{"compound": "MgZn2Te3", "space_group": "Cc", "method": "DFT-HSE06", "volume per atom [Å³ per atom]": 30.5}
{"compound": "ScNi3Ga2", "space_group": "P63/mmc", "method": "DFT-PBEsol", "volume per atom [Å³ per atom]": 13.2}
{"compound": "hexagonal TaB2", "system": "-0.5% uniaxial strain parallel to [0001]", "method": "PET-OMat-S (machine-learned potential)", "volume per atom [Å³ per atom]": 9.2, "expt.": "unstrained TaB2 (P6/mmm): volume = 8.98 Å³/atom (diffraction)"}
{"compound": "Lu2C2N4O", "space_group": "C2/c", "system": "biaxially strained by -1.5% in the (001) plane", "method": "DFT-r2SCAN", "volume per atom [Å³ per atom]": 11.0}
{"compound": "ordered Mg0.2Cd0.4Hg0.4Te", "space_group": "C2/m", "system": "4 GPa", "method": "DFT-r2SCAN", "volume per atom [Å³ per atom]": 26.3}
{"compound": "Pb3S2Te", "space_group": "P-3m1", "method": "optB88-vdW", "volume per atom [Å³ per atom]": 30.1}
{"compound": "rhombohedral LaFeO3", "system": "+2% uniaxial strain parallel to [11-20]", "method": "DFT-PBEsol", "remark": "doubtful", "volume per atom [Å³ per atom]": 11.2, "expt.": "unstrained LaFeO3 (Pnma): volume = 12.10 Å³/atom (50 K, diffraction)"}
{"compound": "CuO", "space_group": "R3m", "method": "rSCAN", "volume per atom [Å³ per atom]": 11.1, "expt.": "CuO (C2/c): volume = 10.13 Å³/atom (diffraction)"}
{"compound": "GeSe", "space_group": "P6_3/mmc", "system": "biaxially strained by -2.4% in the (10-10) plane", "method": "OFR2", "volume per atom [Å³ per atom]": 21.4, "expt.": "unstrained GeSe (Pnma): volume = 22.57 Å³/atom (diffraction)"}
{"compound": "pyrochlore La2Sn2O7", "system": "-1% uniaxial strain parallel to [001]", "method": "DFT-PBEsol", "volume per atom [Å³ per atom]": 13.9}
{"compound": "CaSbAsO6", "space_group": "P-31m", "method": "OFR2", "volume per atom [Å³ per atom]": 12.5}
{"compound": "AlGa3Te3Se", "space_group": "Cm", "system": "+0.5% biaxial strain in the (001) plane", "method": "r2SCAN+D3(BJ)", "volume per atom [Å³ per atom]": 29.2}
{"compound": "Zr2Ni4GaSb", "space_group": "P-3m1", "method": "DFT-PBEsol", "volume per atom [Å³ per atom]": 14.9}
{"compound": "CdZnSnO4", "space_group": "P2/m", "method": "MACE-MPA-0 (machine-learned potential)", "volume per atom [Å³ per atom]": 12.4}
{"compound": "Nb2Mo2CN2", "space_group": "Imm2", "method": "DFT-PBEsol", "volume per atom [Å³ per atom]": 11.3}
{"compound": "Ga4Al2P3As3", "space_group": "Pm", "method": "GFN1-xTB (tight binding)", "volume per atom [Å³ per atom]": 22.6}